Within PBE+D3(BJ), ordered GaSe0.75S0.25 [P3m1, trigonal] (+2% isotropic strain within the (0001) plane) is found to have a unit-cell edge length a of 3.812 angstrom, a c lattice constant of 15.53 angstrom, a mass density of 4.656 g/cm^3, a mean distance to the closest neighbouring atom of 2.458 angstrom, a distance from gallium to the closest atom in its first coordination shell of 2.416 angstrom and a longest Ga–neighbour distance in the first coordination sphere of 2.493 angstrom.

Within PBE+D3(BJ), ordered In2S1.5Te1.5 [Cm, monoclinic] is found to have a unit-cell edge length a of 19.12 angstrom, a length of lattice vector b of 4.034 angstrom, a c lattice constant of 7.019 angstrom, a mass density of 5.803 g/cm^3, a mean distance to the closest neighbouring atom of 2.616 angstrom and an angle β between the conventional lattice vectors a and c of 97.28 °.

Within PBE, VTiGe4 [F222, orthorhombic] (+0.8% uniaxial strain parallel to [100]) is found to have a unit-cell edge length a of 5.024 angstrom, a length of lattice vector b of 8.551 angstrom, a c lattice constant of 8.702 angstrom, a mass density of 6.918 g/cm^3, a mean distance to the closest neighbouring atom of 2.607 angstrom and a distance from titanium to the closest atom in its first coordination shell of 2.604 angstrom.

Within rev-vdW-DF2, ordered GeS0.125Se0.875 [Cm, monoclinic] (-1.5% uniaxial strain parallel to [010]) is found to have a unit-cell edge length a of 8.934 angstrom, a length of lattice vector b of 7.609 angstrom, a c lattice constant of 10.95 angstrom, a mass density of 5.201 g/cm^3, a mean distance to the closest neighbouring atom of 2.556 angstrom and a distance from selenium to the closest atom in its first coordination shell of 2.583 angstrom.

Within PBE, VLuB4 [Pbam, orthorhombic] is found to have a unit-cell edge length a of 5.952 angstrom, a length of lattice vector b of 11.52 angstrom and a c lattice constant of 3.386 angstrom.

Within PBE, ordered SrTi0.5Hf0.5O3 [P4/mmm, tetragonal] is found to have a unit-cell edge length a of 4.055 angstrom, a c lattice constant of 8.043 angstrom, a mass density of 6.248 g/cm^3, a mean distance to the closest neighbouring atom of 2.149 angstrom, a distance from strontium to the closest atom in its first coordination shell of 2.785 angstrom and a longest Sr–neighbour distance in the first coordination sphere of 2.928 angstrom.

Within PBE+D3(BJ), CuP2SbSe6 [P-31c] (-0.8% biaxial strain in the (11-20) plane) is found to have a unit-cell edge length a of 6.441 angstrom, a c lattice constant of 12.78 angstrom, a mass density of 5.180 g/cm^3, a mean distance to the closest neighbouring atom of 2.324 angstrom, a distance from selenium to the closest atom in its first coordination shell of 2.214 angstrom and a longest Se–neighbour distance in the first coordination sphere of 2.215 angstrom.

Experiment gives AuCs (Pm-3m) a = 4.263 Å (X-ray diffraction) and a density of 7.065 g/cm³ (CsCl type). CsCl-type AuCs was studied in PBE, where its unit-cell edge length a equals 4.372 angstrom, its mass density equals 6.556 g/cm^3, its mean distance to the closest neighbouring atom equals 3.786 angstrom, its distance from gold to the closest atom in its first coordination shell equals 3.786 angstrom and its longest Au–neighbour distance in the first coordination sphere equals 3.786 angstrom.